Compound & Symmetry & System & Functional & Remark & Result & measured \\
\hline
hexagonal CsTaCl₃ (cesium tantalum chloride) & P6₃/mmc & - & r²SCAN & - & lattice constant a 7.785 Å; lattice constant c 5.275 Å; density 5.040 g/cm³; mean distance to the nearest neighbour 2.762 Å & - \\
orthorhombic CuC₂N₃ & Cmcm & [001] axis strained by +2%, remaining dimensions unchanged & r²SCAN+D3(BJ) & doubtful: it relaxed to a cell whose proportions differ from the given one's by over 8% & hole mass (harmonic mean over directions) 1.104 m_e; energy relative to the unstrained cell 0.904 meV/atom; uniaxial stress, positive in tension 1.832 GPa & - \\
tetragonal RbCoF₃ (rubidium cobalt fluoride) & P4/mmm & - & r²SCAN & - & net moment 0.00 μB per atom & - \\
orthorhombic Fe₂NiSn₃ intermetallic & Cmmm & - & vdW-DF-cx & - & density of states within about 0.2 eV of the Fermi level 0.690 states/eV per atom; spin polarisation near the Fermi level -11.57 %; largest spin moment on one atom 1.626 μB & - \\
M-type GdTaO₄ & - & - & SevenNet-0 (machine-learned potential) & - & volume 13.0 Å³ per atom & GdTaO4 (P2/c): volume = 12.61 Å³/atom (diffraction) \\
orthorhombic Cs₂Te₃ (cesium telluride) & Cmc2₁ & - & r²SCAN & - & longest distance from Cs to its first shell of neighbours 4.154 Å & - \\
rhombohedral Sc₄CoAu₂Ga intermetallic & R-3m & - & HSE06 & - & bulk modulus 107 GPa & - \\
tetragonal CaF₂ (calcium fluoride) & P4₂/mnm & - & MACE-MPA-0 (machine-learned potential) & - & volume 16.6 Å³ per atom & CaF2 (Fm-3m): volume = 13.59 Å³/atom (diffraction) \\